1. SmMnO3 (Pnma): r²SCAN volume 12 Å³ per atom [observed: volume = 11.66 Å³/atom (296 K, diffraction)]
2. ilmenite-type CaSnO3: r²SCAN volume 13 Å³ per atom [observed: volume = 13.29 Å³/atom (diffraction)]